Computed values

compound, symmetry, system, theory, remark, result, experiment
W6Nb, Fmmm, -, PET-OMat-S (machine-learned potential), -, enthalpy of formation -0.02 eV/atom, -
TiOCl, -, "two-dimensional (2D) nanosheet, at the lattice parameters of VOCl", DFT (r2SCAN), -, calculated band gap Eg 0.00 eV, -
In2PAs, P-4m2, -, GFN1-xTB (tight binding), -, shear modulus (VRH average) 18.89 GPa; polycrystalline Young's modulus (Hill) 51.31 GPa; elastic stiffness constant C11 90.82 GPa; elastic stiffness constant C12 39.19 GPa; elastic stiffness constant C13 51.43 GPa; elastic stiffness constant C33 77.10 GPa, -
Li2PbPBi, P4mm, -, vdW-DF-cx, -, V/N 24.4 Å^3/atom, -
ZrSeTe, -, two-dimensional (2D) nanosheet, hybrid DFT (HSE06), doubtful, electron affinity (EA) 5.01 eV, -
pyrochlore Ta2Cd2O7, -, -, WC, -, calculated band gap Eg 2.03 eV, band gap = 3.35 eV
In2PI, P-6m2, at p = 1 GPa, DFT (LDA), -, calculated min. direct gap 0.295 eV, -
AgAuRh2, P2/m, at the lattice parameters of Pt2AuAg, DFT (PBEsol), -, mean NN distance 2.784 Å; avg. NN distance at the Rh site (12 neighbors) 2.813 Å, -
ZnFeO2, P4mm, -, rVV10, -, V/N 11.0 Å^3/atom, -
MnFe2Ni9, P4/mmm, +2.25% biaxial strain in the (001) plane, MACE-MPA-0 (machine-learned potential), -, V/N 11.5 Å^3/atom, -
WTeMoO9, P-3m1, ordered P-3m1 structure with 100% unlike-atom pairs, DFT (PBEsol), -, volumetric mass density 5.646 g cm⁻³; mean NN distance 1.887 Å; unit-cell parameter a 5.349 Å; unit cell dimension c 13.09 Å, -
InGaNAs, R3m, -, optB88-vdW, doubtful: it includes the strain energy of another functional's geometry, enthalpy of formation 0.15 eV/atom, -
SnSi2Ge3, Cm, atomic ordering with Cm symmetry, DFT (PBEsol), -, enthalpy of formation 0.06 eV/atom, -
MgBrI, P3m1, under uniaxial strain of -1.6% in the [11-20] direction, GW (G0W0@PBE), -, calculated min. direct gap 4.782 eV, -
NiCoSi4, Fd-3m, -, DFT (PBEsol), -, calculated band gap Eg 0.00 eV, -
Ni3IrSi4, Pm, -, SevenNet-0 (machine-learned potential), without LO-TO splitting, highest-frequency Γ mode without LO–TO splitting 396 cm-1, -
TiGeO4, P-4m2, -, DFT (PBEsol), doubtful: it includes the strain energy of another functional's geometry, enthalpy of formation -2.28 eV/atom, -
Au2LaSi2, I4/mmm, ε_biax = -0.5% in the (001) plane, DFT (PBEsol), -, V/N 18.9 Å^3/atom, unstrained Au2LaSi2 (I4/mmm): volume = 19.15 Å³/atom (diffraction)
V3HfSi3Ge, Pm, -, DFT (PBE), -, volumetric mass density 6.910 g cm⁻³; mean NN distance 2.483 Å; unit-cell parameter a 4.947 Å; lattice constant b 3.739 Å; unit cell dimension c 6.343 Å; β angle of the conventional unit cell 91.22 deg, -
ZrMgLi2O4, I-4m2, -, PBE0, -, calculated band gap Eg 5.47 eV, -
SiMo4Ge7, Pm, ε_biax = +1.5% in the (001) plane, DFT (PBEsol), -, N(E) within ~0.4 eV of EF 0.156 states/eV per atom; total energy per atom referenced to zero strain 7.349 meV/atom; ⟨σ∥⟩ (tension positive) 5.158 GPa, -
In2SeS, P-6m2, ε_biax = -0.8% in the (0001) plane, HSE06@PBE, -, calculated band gap Eg 1.35 eV, -
Co2RhRu, P3m1, -, SevenNet-l3i5 (machine-learned potential), -, V/N 12.7 Å^3/atom, -
NbBiSe4, P-6m2, ε_biax = -3.6% in the (0001) plane, DFT (PBE), -, calculated band gap Eg 0.00 eV, -
RuCoNi2, R3m, -, DFT (PBE), -, magnetic moment per atom 0.52 Bohr magnetons per atom, -
NbTaAg2O6, R-3, -, DFT (PBEsol), -, volumetric mass density 8.137 g cm⁻³; mean NN distance 2.064 Å; unit-cell parameter a 5.473 Å; unit cell dimension c 13.82 Å; avg. NN distance at the Ag site (3 neighbors) 2.359 Å, -
PbGe2Se3, Immm, -, DFT (r2SCAN), doubtful: the gap is so narrow that the bands may be crossed or inverted, calculated band gap Eg 0.14 eV, -
SnSi3O8, Immm, -, SevenNet-l3i5 (machine-learned potential), -, shear modulus (VRH average) 136.1 GPa; polycrystalline Young's modulus (Hill) 340.7 GPa, -
Cr2PAs, Pmn21, under uniaxial strain of +2% in the [010] direction, DFT (PBE), doubtful, magnetic moment per atom 0.43 Bohr magnetons per atom, -
GeSb2Te4, -, "sheet, +0.5% uniaxial strain in its plane, at right angles to a shortest lattice vector", HSE06@PBE, -, calculated min. direct gap 0.805 eV, -
AlGa2Sb3, Imm2, at p = 3 GPa, PBE0@PBE, -, calculated band gap Eg 1.81 eV, -
Ba3O2Te, I4/mmm, -, PW91, -, calculated band gap Eg 1.46 eV, -